DFT results

At the r2SCAN level, monoclinic strontium gallate in P2₁ shows an incompressibility of 73 GPa.
According to r2SCAN+rVV10, the orthorhombic Bi₃SnGaZn(013) surface in Imm2 has a surface energy σ of 0.5 J m-2.
According to r2SCAN, orthorhombic ZnMg₄Sr in Pmma has a theoretical density of 2.71 g/cm^3, a formation energy with respect to competing phases of 9 meV per atom, an E_coh per atom of 1.79 eV atom⁻¹ and a N(EF) of 0.45 per eV per atom.
At the r2SCAN level, orthorhombic europium manganite shows an elongation of the equilibrium crystal shape of 1.01, a flatness of the Wulff construction of 1.02, an area fraction of the dominant facet family in the Wulff shape of 57 %, an area-weighted mean surface energy from the Wulff construction of 1.234 J m-2, a formation energy of a 5 nm nanoparticle of -2.643 eV atom⁻¹ and a particle sphericity from the Wulff construction of 0.94.
According to G0W0@r2SCAN, SrEr2O4 in Pnma (remark: 4f levels left out) has a one-shot GW band gap of 6.17 eV.
According to r2SCAN+rVV10, orthorhombic TiTe₅ in Cmcm has a rigidity modulus of 11 GPa and a Young's modulus of elasticity of 30 GPa.
According to r2SCAN, the monoclinic Al₃Fe₄Si(010) surface in C2/m (slab: large) has a ΔE_H* (r2SCAN) of -0.52 eV, a ΔE_S* (r2SCAN) of -2.05 eV and an E_ads(H) − E_ads(S) (r2SCAN) of 1.53 eV.
At the r2SCAN level, Cu2BeSiTe4 in I-4 shows a calculated bandgap of 0.8 eV.
According to the Bethe-Salpeter equation (on r2SCAN's bands, from HSE06's gap), monoclinic Cs₂SiS₃ in C2/m (gap: HSE06) has an E_opt (lowest bright exciton, band gap from HSE06) of 3.62 eV.
According to r2SCAN, the orthorhombic CoFeP(112) surface in Pnma (slab: large) has a ΔE_H* (r2SCAN) of -0.63 eV, a DFT-r2SCAN CH₃ adsorption energy of 0.51 eV and a ΔE(H*) − ΔE(CH₃*) computed with r2SCAN of -1.14 eV.
At the r2SCAN level, hexagonal gallium(III) sulfide shows a V/N of 22 Å³/atom. In the lab, Ga2S3 (Cc) shows a volume of 21.34 Å³/atom (294 K, diffraction).
At the r2SCAN+rVV10 level, LiI in P63mc shows a magnetic moment of 0.0 μB per atom.
At the r2SCAN+rVV10 level, monoclinic InZnGeSb₃ in Cm shows a V/N of 30 Å³/atom.
According to r2SCAN+U, tetragonal Cd₇MgCu₁₆O₃₂ in I-4 has a rigidity modulus of 57 GPa and a Young's modulus of elasticity of 152 GPa.
At the r2SCAN level, tetragonal Zn₉Rh₂Sr in I4₁/amd shows a rigidity modulus of 37 GPa and a Young's modulus of elasticity of 98 GPa.
At the r2SCAN+rVV10 level, monoclinic Ga₃CuHf₃ in C2/m shows a calculated bandgap of 0.0 eV.
According to r2SCAN+rVV10, tetragonal CuNb₄Si in P4/mcc has a theoretical density of 7.99 g/cm^3, a formation energy with respect to competing phases of 52 meV per atom, an E_coh per atom of 6.29 eV atom⁻¹ and a N(EF) of 0.84 per eV per atom.
At the HSE06 level, hexagonal Ga₂CaP₂ in P6₃/mmc shows a calculated smallest direct band-gap energy Eg,dir of 1.58 eV.
According to r2SCAN, the tetragonal Cu₂MgGe₂(105) surface in I4/mmm has a surface energy σ of 0.8 J m-2.
At the r2SCAN level, orthorhombic Pt₂MgCa₂ in Immm shows a theoretical density of 7.50 g/cm^3, a formation energy with respect to competing phases of -11 meV per atom, an E_coh per atom of 4.39 eV atom⁻¹ and a N(EF) of 0.41 per eV per atom.
At the the study of adsorption in HSE06+D4 (starting from r2SCAN+rVV10's structures) level, the orthorhombic In₂BaTe₂S₂(011) surface in Cccm shows a ΔE_O* (HSE06+D4) of 1.45 eV, a ΔE_S* (HSE06+D4) of -0.14 eV and a HSE06+D4 adsorption energy difference (O minus S) of 1.596 eV.
At the r2SCAN level, the hexagonal GaPtU(11-20) surface in P-62m shows a surface energy σ of 1.4 J m-2.
According to r2SCAN+rVV10, orthorhombic Al₂GeTe in Pmc2₁ has a magnetic moment of 0.0 μB per atom.
At the r2SCAN level, the tetragonal BeZn₄S₅(116) surface in I-4m2 shows a surface energy σ of 0.7 J m-2.